Simulation summary

[LDA] Fe3Al (Fm-3m), -3.6% uniaxial strain along [111], other dimensions held: D(E) averaged from about 0.2 eV below to about 0.2 eV above EF = 1.167 states/eV per atom, average electron speed at the Fermi level = 1.557 10⁵ m/s, spin polarization ratio near the Fermi energy = 55.19 %, max. atomic spin moment ms = 2.077 μB; vs measured: unstrained Fe3Al (D03, Fm-3m): ordered moment 1.46 μB (for Fe, 298 K, A site, neutron diffraction)
[r2SCAN] orthorhombic Au7Ag2In2 (Immm): volume = 19 Å3/atom
[PET-OMat-S (machine-learned potential)] tetragonal Ti3Au2In (P4/mmm): second-order elastic constant C44 = 75.11 GPa, ν (Hill average) = 0.308, longitudinal sound speed in the polycrystalline material = 4.243 km/s, transverse sound velocity vt of the polycrystalline aggregate = 2.235 km/s, Debye temperature from elastic wave velocities = 284.9 K
[PET-OMat-S (machine-learned potential)] VPdPt (Pmmm): volume = 15 Å3/atom
[PBEsol] tetragonal Co3Pt (I4/mmm), -4.5% strain along the [001] axis, no transverse cell relaxation: strain-induced change in total energy = 27.55 meV per atom, axial stress under uniaxial loading (tensile positive) = -17.25 GPa
[r2SCAN] rhombohedral Pd6Se (R-3m), +2% strain along the [1-100] axis, no transverse cell relaxation: strain-induced change in total energy = 3.878 meV per atom, axial stress under uniaxial loading (tensile positive) = 3.923 GPa
[revTPSS] tetragonal Cu2CoTiSe4 (I-42m): max. atomic spin moment ms = 2.213 μB
[SCAN+rVV10] DyNbO4 (C2/c): max. atomic spin moment ms = 4.907 μB
[r2SCAN] orthorhombic Ni2Cu2Sn3 (Amm2): calculated energy gap = 0.0 eV
[r2SCAN] In7P3As3Sb (Imm2): volume = 28 Å3/atom
[r2SCAN] orthorhombic SnIr3O8 (Immm): D(E) averaged from about 0.4 eV below to about 0.4 eV above EF = 0.448 states/eV per atom
[AK13] orthorhombic TiCl2 (Fmm2): calculated smallest direct gap = 1.110 eV
[PBE0] brownmillerite Sr2In2O5 (Ima2), ε_biax = +1.6% in the (100) plane: calculated energy gap = 3.0 eV
[MN12-SX] AgCu (P4/mmm) (remark: doubtful): average electron speed at the Fermi level = 14.94 10⁵ m/s
[B1WC] hexagonal Mg2CdBN3 (P63/mmc): calculated smallest direct gap = 0.787 eV
[LDA] B1 InN: volume = 12 Å3/atom; vs measured: InN (P63mc): volume 15.39 Å³/atom (diffraction)
[EAM (force field)] Ni6AgCu (C2/m): wavenumber of the lowest-lying optical phonon at the Brillouin zone centre (negative if imaginary) = 98.46 1/cm
[r2SCAN] triclinic ZnInGaSe3Te (P1), uniaxially strained by +2.4% along [100]: hole eff. mass (directional harmonic avg.) = 0.340 m_0, strain-induced change in total energy = 1.541 meV per atom, axial stress under uniaxial loading (tensile positive) = 0.819 GPa
[WC] tetragonal Li4SnS4 (I-42m) (remark: without LO-TO splitting): top zone-centre optical mode = 391 1/cm
[HSE06] Li3WO3H3 (R3): calculated smallest direct gap = 4.940 eV
[TPSS] omega-Ti, uniaxially strained by +0.5% along [0001]: volume = 17 Å3/atom; vs measured: unstrained Ti (P63/mmc): volume 17.64 Å³/atom (diffraction)
[r2SCAN+rVV10] monteponite (CdO) (remark: doubtful: so small a gap may close between the k-points): calculated energy gap = 0.0 eV; vs measured: optical gap 2.29 eV (polycrystal, direct, Burstein-shifted, electron concentration 0.9 to 1.6e20 cm-3, photocurrent quantum yield spectra)
[PBEsol] AlGaN2 (P-3m1): bulk modulus K = 248 GPa
[rev-vdW-DF2] monoclinic ZrNbSn2S8 (Pm): volume = 23 Å3/atom
[LDA] monoclinic C6H6S6 (P21/c), 1.5 GPa: calculated energy gap = 2.1 eV
[r2SCAN] rhombohedral ordered Mg0.8Zn0.2Se0.2Te0.8 (R3m): calculated smallest direct gap = 2.096 eV
[AK13] rhombohedral CdMoF6 (R-3): magnetic moment per atom = 0.2 μB per atom
[r2SCAN] rhombohedral Ga4N3P (R3m), 2 GPa: volume = 13 Å3/atom
[LDA] orthorhombic YCd3 (Cmcm), 2 GPa: D(E) averaged from about 0.2 eV below to about 0.2 eV above EF = 0.558 states/eV per atom
[r2SCAN] hexagonal MnFe6Ge6 (P6/mmm), uniaxially strained by -2% along [11-20]: D(E) averaged from about 0.4 eV below to about 0.4 eV above EF = 0.445 states/eV per atom, spin polarization ratio near the Fermi energy = -22.81 %, max. atomic spin moment ms = 3.930 μB, strain-induced change in total energy = 4.200 meV per atom, axial stress under uniaxial loading (tensile positive) = -4.889 GPa
[rVV10] orthorhombic benzene (C6H6): calculated energy gap = 4.2 eV; vs measured: optical gap 4.7 eV (lowest singlet exciton)
[rVV10] triclinic C6H10BrNO2 (P-1): enthalpy of formation = -0.4 eV per atom